First-principles data

At the MACE-MPA-0 (machine-learned potential) level, ordered Cs0.5K0.5Cl (R-3m) (6 GPa) shows a volume per atom of 29.9 Å^3/atom.
At the GGA-PBEsol level, FeTiO4 (C222) (uniaxial strain ε = -0.75% along [110]) shows a calculated VBM–CBM gap of 0.00 eV.
According to DFT-LDA, lithium metaarsenite (LiAsO2) (P3m1) has a directionally averaged hole effective mass (harmonic mean) of 0.399 m0.
According to DFT-LDA, WTiC2 (R-3m) has a volume per atom of 9.8 Å^3/atom.
According to DFT-LDA, alpha-trisilicon tetranitride (P31c) (remark: doubtful: it includes the strain energy of another functional's geometry) has a ΔEf of -1.48 eV/atom. Measurements on it find a formation enthalpy of -828.9 kJ/mol (α).
At the PBE0@PBE level, ZnK4AsP (R3m) shows a calculated lowest direct band-gap energy E_dir of 2.192 eV.
According to GW (G0W0@PBEsol), ordered W0.5Mo0.5Se2 (P-6m2) has a calculated VBM–CBM gap of 1.15 eV. As measured, W0.5Mo0.5Se2 (monolayer, P63/mmc) has an optical gap of 1.65 eV (monolayer, 12 K, photoluminescence).
According to r²SCAN, Ti4TaC5 (R-3m) (uniaxial strain ε = -1.5% along [0001]) has an a-axis length of 3.099 Å, a c lattice constant of 37.15 Å, a ρ_calc of 6.974 g/cm3, an average distance from each atom to its closest neighbor of 2.168 Å, a minimum first-shell distance around Ti of 2.151 Å and a maximum first-shell Ti–neighbour separation r_max of 2.193 Å.
At the GGA-PBE level, an ultrathin sheet of tantalum disulphide (TaS2) shows an average DOS within approximately ±0.2 eV of the Fermi level of 0.524 states/eV per atom and a mean in-plane stiffness (2D Young's modulus) of 90.91 N/m.
At the GGA-PBEsol level, Pb2ZrSnO6 (Pmm2) shows a volume per atom of 14.1 Å^3/atom.
At the PBE+D3(BJ) level, ordered In0.5Ga0.5Se0.75Te0.25 (P3m1) (shear strain of +2.4% between the [11-20] and [0001] directions) shows an average distance from each atom to its closest neighbor of 2.604 Å, a minimum first-shell distance around Te of 2.790 Å and a maximum first-shell Te–neighbour separation r_max of 2.793 Å.
At the rev-vdW-DF2 level, α-argentic fluoride (biaxially strained by +2% in the (001) plane) shows an average DOS within approximately ±0.4 eV of the Fermi level of 0.531 states/eV per atom, a ΔE vs. the undeformed cell of 3.310 meV atom⁻¹ and an avg. in-plane stress (+ = tension) of 2.174 GPa.
According to revPBE, TiWSi2 (Imm2) (uniaxial strain ε = +1% along [001]) has an average DOS within approximately ±0.2 eV of the Fermi level of 0.369 states/eV per atom and an average vF of 5.045 10⁵ m/s.
According to MACE-MPA-0 (machine-learned potential), MoLaGe3 (P6_3/mmc) has a GH of 51.28 GPa, a Young's modulus E in the Hill approximation of 133.6 GPa, a single-crystal elastic constant C11 of 191.7 GPa, a single-crystal elastic constant C12 of 69.70 GPa, a single-crystal elastic constant C13 of 79.88 GPa and a single-crystal elastic constant C33 of 175.1 GPa.
According to PET-OMat-S (machine-learned potential), ordered NiZnSb0.5As0.5 (P4mm) (uniaxial strain ε = -1.5% along [001]) has a volume per atom of 15.2 Å^3/atom.
According to GGA-PBEsol, CdKCsSe2 (P-4m2) has a bulk modulus B of 26 GPa.
At the SCAN level, ferroelectric lithium metaniobate (R3c) shows a calculated VBM–CBM gap of 4.01 eV. Experimentally, LiNbO3 (R3c) has an optical gap of 3.8 eV (single crystal, approximate, absorption edge at 330 nm).
At the DFT-LDA level, orthorhombic nickel monosilicide (Pnma) (uniaxial strain ε = +1.2% along [001]) shows an average DOS within approximately ±0.2 eV of the Fermi level of 0.267 states/eV per atom, a ΔE vs. the undeformed cell of 0.665 meV atom⁻¹ and a uniaxial stress (+ tensile, − compressive) of 1.466 GPa.
At the GLLB-SC level, ordered Sn0.5Si0.5O2 (Pmn2_1) (biaxially strained by -0.75% in the (100) plane) shows a calculated VBM–CBM gap of 4.43 eV.
According to GGA-PBEsol, InSc2YN4 (P2/m) has a volume per atom of 12.3 Å^3/atom.
At the SevenNet-0 (machine-learned potential) level, Pt3PbCaO8 (R3m) shows a bulk modulus B of 117 GPa.
At the DFT-LDA level, boron monophosphide (BP) (P-6m2) shows a bulk modulus B of 74 GPa. In experiments on BP (zinc blende, F-43m), the bulk modulus is 173 GPa (elastic measurements).
According to PBE0, C (Cmcm) has a calculated VBM–CBM gap of 4.80 eV. When C (phase not stated) is measured, the band gap is 5.3 eV.
According to LAK, ordered Zr0.5Ti0.5O2 (P-4m2) (remark: doubtful: it includes the strain energy of another functional's geometry) has a ΔEf of -3.46 eV/atom. As measured, Zr0.5Ti0.5O2 (Pbcn) has a formation enthalpy of -3.4964 eV/atom (298 K).